* Al2GaN3 (Cmc2_1): r²SCAN transverse acoustic velocity vT in polycrystalline form 5.434 km/s, θD from elastic constants 814.0 K
* InTi2Hf3 (Cmmm), at a pressure of 6 GPa: BLYP electronic density of states near the Fermi level (within about 0.2 eV) 1.240 states/eV per atom
* InGa3P2Bi2 (Pm): HSE (remark: without LO-TO splitting) highest-frequency Γ mode without LO–TO splitting 327 1/cm
* NiK4P2S8 (P-1): HSE calculated energy gap 3.07 eV
* ZnSiSb2 (I-42d), (100) plane strained biaxially by +0.5%: SevenNet-0+D3(BJ) (machine-learned potential) volume per atom 27.2 Å3/atom
* SnFeCd (P4/nmm): DFT-LDA (remark: doubtful: it includes the strain energy of another functional's geometry) E_form 0.29 eV atom⁻¹
* YMg2Si2 (I4/mmm): MS1 volume per atom 20.2 Å3/atom
* InCuSe2 (P3m1): GGA-PBEsol lowest zone-center optical phonon frequency (negative if imaginary) 32.27 1/cm, directionally averaged lattice thermal conductivity κL at 300 K 4.768 W/(m K), 300 K lattice thermal conductivity (LTC) transverse to the c axis 5.511 W/(m K), average κL at 300 K (isotopically pure) 4.802 W/(m K); vs observed: InCuSe2 (I-42d): thermal conductivity 3.7 W/(m K) (298 K)
* TaFeCoPb (F-43m): GGA-PBEsol (remark: without LO-TO splitting) highest-frequency Γ mode without LO–TO splitting 202 1/cm
* TaIrGe (P-6m2), on the lattice of HfIrGe: r²SCAN room-temperature resistivity 41.5 uOhm cm
* ordered MgS0.25Se0.25Te0.5 (P3m1): GGA-PBEsol E_form -1.04 eV atom⁻¹
* MgO (Fm-3m): GGA-PBEsol polycrystalline P-wave velocity 9.612 km/s, transverse acoustic velocity vT in polycrystalline form 5.964 km/s, θD from elastic constants 930.0 K; vs observed: longitudinal speed of sound 9.7 km/s (periclase, 298 K, VRH aggregate from single-crystal moduli), transverse speed of sound 6.04 km/s (rock salt, 293 K, Hill average of single-crystal constants, resonance), Debye temperature 936 K (periclase, 298 K, from elastic constants, from room-temperature elastic moduli)
* HfTaWMo (Cmm2): r²SCAN+SOC E_form 0.06 eV atom⁻¹
* Hf2WAu (P4/mmm): GGA-PBEsol elastic stiffness c13 136.3 GPa, elastic stiffness c33 206.4 GPa, elastic stiffness c44 73.30 GPa, polycrystalline Poisson's ratio ν (Hill average) 0.346, polycrystalline P-wave velocity 3.863 km/s, transverse acoustic velocity vT in polycrystalline form 1.873 km/s
* delta′-NbN (P63/mmc): GGA-PBEsol elastic stiffness c13 181.8 GPa, elastic stiffness c33 662.5 GPa, elastic stiffness c44 213.6 GPa, polycrystalline Poisson's ratio ν (Hill average) 0.244, polycrystalline P-wave velocity 8.566 km/s, transverse acoustic velocity vT in polycrystalline form 4.983 km/s; vs observed: NbN (hexagonal epsilon-NbN, P63/mmc): Poisson's ratio 0.272 (ceramic, 300 K, ultrasonic interferometry), longitudinal speed of sound 8.77 km/s (ceramic, 300 K, ultrasonic interferometry), transverse speed of sound 4.91 km/s (ceramic, 300 K, ultrasonic interferometry)
* In2CCl2 (P-3m1): GGA-PBEsol volume per atom 20.4 Å3/atom
* CuSc2O4 (P4/ncc): r²SCAN (remark: not the ground state; without LO-TO splitting) highest-frequency Γ mode without LO–TO splitting 634 1/cm
* VSn2Se6 (R-3): mBEEF (remark: not the ground state; doubtful) electronic density of states near the Fermi level (within about 0.2 eV) 0.518 states/eV per atom
* ordered Ge0.75Si0.25O2 (R-3): GGA-PBEsol volume per atom 8.4 Å3/atom
* SnMg2Ge2O8 (C2/m): r²SCAN volume per atom 10.9 Å3/atom
* OsB (P-6m2): DFT-LDA electronic density of states near the Fermi level (within about 0.2 eV) 0.269 states/eV per atom, average Fermi velocity 7.446 10⁵ m/s
* 2H-SnS2 (P-3m1): rev-vdW-DF2 (remark: doubtful: two programs disagree under rev-vdW-DF2) phonon thermal conductivity along the c-axis at 300 K 2.150 W/(m K); vs observed: SnS2 (P-3m1): thermal conductivity 3.45 W/(m K) (nanostructure, 16 nm, in the basal plane, 295 K, microfabricated thermoelectric measurement platform)
* ordered In0.75Al0.25As (R3m): GGA-PBEsol lowest zone-center optical phonon frequency (negative if imaginary) 35.62 1/cm, directionally averaged lattice thermal conductivity κL at 300 K 15.31 W/(m K), 300 K lattice thermal conductivity (LTC) transverse to the c axis 17.40 W/(m K), average κL at 300 K (isotopically pure) 15.33 W/(m K)
* AlGaO3 (R-3): GGA-PBEsol E_form -2.55 eV atom⁻¹